Computed values

Cu2GaSiPS3 (Pmn21) / HSE06 hybrid DFT / calculated VBM–CBM gap 1.33 eV
ZnHfB$_2$O$_6$ (R-3, rhombohedral) / DFT (PBE) / calculated VBM–CBM gap 4.60 eV
Mg3Hf3Os2In2 (P4/mmm) / r2SCAN meta-GGA / calculated VBM–CBM gap 0.00 eV
P$_4$S$_5$I$_2$ (P1, triclinic) / r2SCAN meta-GGA / calculated VBM–CBM gap 1.88 eV
sodium chlorate (P2$_1$3, cubic) / HSE06 hybrid DFT / calculated VBM–CBM gap 7.52 eV
Hg$_2$CuCsSe$_3$ (P4$_2$/mmc, tetragonal) / HSE06 hybrid DFT / calculated VBM–CBM gap 0.00 eV
rubidium tetraselenotungstate (C2/m, monoclinic) / DFT (PBE) / calculated VBM–CBM gap 1.62 eV
PdCs$_2$I$_4$ (I4/mmm, tetragonal) / r2SCAN+rVV10 / calculated VBM–CBM gap 1.22 eV
IrHgCsF$_6$ (Imma, orthorhombic) / HSE06 hybrid DFT / calculated VBM–CBM gap 2.44 eV
Li3CuO3 (P42/mnm) / DD-r2SCANH with spin-orbit coupling / calculated VBM–CBM gap 3.64 eV; vs experiment: Li3CuO3 (phase not stated): band gap = 0.88 eV (298 K, n-type)
alpha-sodium trioxovanadate(V) / DD-r2SCANH / calculated VBM–CBM gap 6.53 eV; vs experiment: band gap = 3.1 eV (powder, 295 K, diffuse reflectance)
Sc$_3$Se$_2$Br$_5$ (C2/m, monoclinic) / HSE06 hybrid DFT / calculated VBM–CBM gap 2.14 eV
H4S3O6Cl6 (C2) / r2SCAN+D4 / calculated VBM–CBM gap 2.32 eV
Pb$_2$O$_5$Se (C2/m, monoclinic) / r2SCAN meta-GGA / calculated VBM–CBM gap 2.91 eV
CsMgPtF5 (Imma) / HSE06 hybrid DFT / calculated VBM–CBM gap 3.07 eV
BeMgSi (P4/nmm, tetragonal) / r2SCAN meta-GGA / calculated VBM–CBM gap 0.00 eV
Ba$_3$SiTeS$_4$ (Pnma, orthorhombic) / HSE06 with spin-orbit coupling / calculated VBM–CBM gap 3.17 eV
Bi$_2$TeO$_6$ (Cmce, orthorhombic) / DD-r2SCANH with spin-orbit coupling / calculated VBM–CBM gap 3.38 eV
BeZn$_2$MgTe$_4$ (Pmn2$_1$, orthorhombic) / HSE06 hybrid DFT / calculated VBM–CBM gap 2.71 eV
TeO2 (Pca21) / HSE06 hybrid DFT / calculated VBM–CBM gap 4.72 eV; vs experiment: TeO2 (P41212): optical gap = 3.69 eV (from a Tauc plot for an indirect gap, at room temperature, by diffuse reflectance, on a powder)
scheelite-type silver pertechnetate (I4$_1$/a, tetragonal) / DD-r2SCANH with spin-orbit coupling / calculated VBM–CBM gap 3.15 eV
Ra2MgUO6 (P63mc) / HSE06 hybrid DFT / calculated VBM–CBM gap 4.04 eV
CuLi$_3$Cl$_4$ (P-43m, cubic) / DD-r2SCANH with spin-orbit coupling / calculated VBM–CBM gap 6.60 eV
Mn$_3$Cr$_4$As$_3$ (I4/mmm, tetragonal) / DFT (PBE) / calculated VBM–CBM gap 0.00 eV
CuCs$_2$F$_6$ (I4/mmm, tetragonal) / r2SCAN meta-GGA / calculated VBM–CBM gap 0.31 eV
LiClO$_4$·3H$_2$O (P6$_3$mc, hexagonal) / DD-r2SCANH / calculated VBM–CBM gap 10.83 eV
GeSiO$_4$ (C2, monoclinic) / HSE06 hybrid DFT / calculated VBM–CBM gap 6.23 eV
caesium cadmium bromide (Imma, orthorhombic) / HSE06 hybrid DFT / calculated VBM–CBM gap 1.96 eV; vs experiment: CsCdBr3 (P63/mmc): optical gap = 4.1 eV (experimental value quoted from earlier work)
ZrULi$_4$N$_4$ (C2/m, monoclinic) / r2SCAN meta-GGA / calculated VBM–CBM gap 0.00 eV
WAlO$_4$ (C2/m, monoclinic) / HSE06 hybrid DFT / calculated VBM–CBM gap 2.34 eV
PdNi$_2$Cs$_2$S$_4$ (Fmmm, orthorhombic) / HSE06 hybrid DFT / calculated VBM–CBM gap 2.30 eV
ScSBr (P3m1, trigonal) / r2SCAN+rVV10 / calculated VBM–CBM gap 2.88 eV